{"compound": "Zr3Au", "space_group": "P4/mmm", "system": "same cell size and shape as Nb3Au", "method": "GGA-PBEsol", "density of states within about 0.2 eV of the Fermi level [states/eV per atom]": 1.065, "mean Fermi velocity [10⁵ m/s]": 3.653, "Drude plasma energy (mean over directions) [eV]": 5.714, "Drude plasma energy (in the basal plane) [eV]": 6.104, "Drude plasma energy (along c) [eV]": 4.841, "resistivity times mean free path, ρλ (mean over directions) [10⁻¹⁶ Ω m²]": 7.166}
{"compound": "Cd3Zn2Te5", "space_group": "I-4m2", "method": "PBE0", "calculated band gap [eV]": 2.3, "expt.": "Zn0.40Cd0.60Te (alloy, F-43m): band gap = 1.84 eV (film, 4.5 K, exciton photoluminescence plus binding energy)"}
{"compound": "2H-WSe2", "space_group": "P63/mmc", "method": "PBEsol on HSE06 bands with spin–orbit coupling", "remark": "doubtful", "electron mobility at 300 K (mean over directions) [cm²/(V s)]": 204.5, "electron mobility at 300 K (along c) [cm²/(V s)]": 207.8, "expt.": "electron mobility = 100 cm²/(V s)"}
{"compound": "Cd3ZnSe2Te2", "space_group": "P3m1", "method": "DFT-LDA", "volume [Å³/atom]": 29}
{"compound": "rock-salt cadmium monosulfide", "system": "+2% equibiaxial strain in (001)", "method": "GGA-PBEsol", "energy relative to the unstrained cell [meV/atom]": 6.691, "mean in-plane stress, positive in tension [GPa]": 2.721}
{"compound": "KNaZr2O6", "space_group": "Cm", "method": "r²SCAN", "static dielectric constant": 14}
{"compound": "Na2CdBr4", "space_group": "Cmmm", "method": "PBEsol+D3(BJ)", "elastic Debye temperature [K]": 179.1}
{"compound": "Lu2PtAl", "space_group": "Amm2", "method": "GGA-PBEsol", "remark": "without LO-TO splitting", "highest zone-center phonon [cm-1]": 301}
{"compound": "orthorhombic barium silicide", "space_group": "Pnma", "system": "+1.6% equibiaxial strain in (010)", "method": "MACE-MPA-0 (machine-learned potential)", "energy relative to the unstrained cell [meV/atom]": 2.908, "mean in-plane stress, positive in tension [GPa]": 0.961}
{"compound": "KCdP", "space_group": "P-6m2", "method": "rSCAN", "formation energy [eV/atom]": -0.4}
{"compound": "SrAuP", "space_group": "Cmcm", "method": "r²SCAN", "calculated band gap [eV]": 0.0}
{"compound": "TaW3Mo4", "space_group": "Pmmm", "method": "r²SCAN", "lowest optical phonon at the zone centre (negative if imaginary) [cm⁻¹]": 99.87}